{"formula": "MgHg5SeTe5", "sg": "P3m1, no. 156", "case": "-0.75% uniaxial strain along [1-100]", "xc": "LAK", "atomic volume [Å^3/atom]": 36}
{"formula": "FePdPtAu5", "sg": "Pmm2, no. 25", "xc": "DFT-HSE06", "remark": "not the ground state", "atomic volume [Å^3/atom]": 17}
{"formula": "Ba2SrY3Ag3Sn3", "sg": "Imm2, no. 44", "xc": "DFT-PBEsol", "atomic volume [Å^3/atom]": 28}
{"formula": "In2Ga3P5", "sg": "Imm2", "case": "-0.8% biaxial strain in the (100) plane", "xc": "MACE-MPA-0 (machine-learned potential)", "atomic volume [Å^3/atom]": 23}
{"formula": "Ba2EuSb2", "sg": "P-3m1, no. 164", "xc": "DFT-r2SCAN", "atomic volume [Å^3/atom]": 42}
{"formula": "Pb4SSe2Te", "sg": "R-3m, no. 166", "case": "R3m order with 40% unlike pairs", "xc": "DFT-PBEsol", "atomic volume [Å^3/atom]": 29}
{"formula": "MgAl2GeN4", "sg": "I-42m, no. 121", "xc": "DFT (LDA)", "atomic volume [Å^3/atom]": 11}
{"formula": "Hf3TiP4", "sg": "P2/c, no. 13", "xc": "MACE-MPA-0 (machine-learned potential)", "atomic volume [Å^3/atom]": 17}
{"formula": "HgGeSe", "sg": "Pmn21", "case": "+2.4% biaxial strain in the (001) plane", "xc": "DFT-r2SCAN", "remark": "doubtful: it relaxed to a cell whose proportions differ from the given one's by over 8%", "atomic volume [Å^3/atom]": 29}
{"formula": "InGa3P2Sb2", "sg": "Cmm2", "case": "-3% uniaxial strain along [100]", "xc": "N12", "atomic volume [Å^3/atom]": 25}
{"formula": "HfTi3N2", "sg": "P4mm, no. 99", "xc": "DFT-HSE06", "atomic volume [Å^3/atom]": 13}
{"formula": "W2N3Cl3", "sg": "Pm, no. 6", "xc": "rev-vdW-DF2", "atomic volume [Å^3/atom]": 17}
{"formula": "NbMo3Se7Te", "sg": "P3m1, no. 156", "xc": "GFN1-xTB (tight binding)", "atomic volume [Å^3/atom]": 19}
{"formula": "Fe5Co3", "sg": "I4/mmm, no. 139", "xc": "DFT-HSE06", "atomic volume [Å^3/atom]": 12}
{"formula": "Fe2AgMg3", "sg": "P4/mmm, no. 123", "xc": "optPBE-vdW", "atomic volume [Å^3/atom]": 16}
{"formula": "BaGa2B2O7", "sg": "Cmcm, no. 63", "case": "-1.5% biaxial strain in the (001) plane", "expt.": "unstrained BaGa2B2O7 (Cmcm): volume 12.36 Å³/atom (diffraction)", "xc": "DFT-HSE06", "atomic volume [Å^3/atom]": 12}
{"formula": "CaSnSb2", "sg": "I-42d", "xc": "DFT-PBEsol", "atomic volume [Å^3/atom]": 35}
{"formula": "Ti4VGe3", "sg": "I4/mcm, no. 140", "case": "-1.2% uniaxial strain along [110]", "xc": "DFT-PBEsol", "atomic volume [Å^3/atom]": 15}
{"formula": "Ru3IrGa4", "sg": "R-3m, no. 166", "xc": "SevenNet-l3i5 (machine-learned potential)", "atomic volume [Å^3/atom]": 14}
{"formula": "Pt2Ge3Se5", "sg": "R-3m, no. 166", "case": "at 3 GPa", "xc": "DFT-r2SCAN", "atomic volume [Å^3/atom]": 19}
{"formula": "GeBr3", "sg": "R-3", "xc": "PBEsol+D3", "atomic volume [Å^3/atom]": 32}
{"formula": "Mg2SnSiN4", "sg": "I-42m", "case": "-0.5% uniaxial strain along [001]", "xc": "LAK", "atomic volume [Å^3/atom]": 12}
{"formula": "Y3Pd2In3", "sg": "P-62m, no. 189", "case": "-1.6% biaxial strain in the (0001) plane", "xc": "PET-MAD-S 1.6 (machine-learned potential)", "atomic volume [Å^3/atom]": 23}
{"formula": "K2ZrTaO6", "sg": "Fm-3m, no. 225", "case": "+0.75% biaxial strain in the (001) plane", "xc": "DFT-r2SCAN", "atomic volume [Å^3/atom]": 14}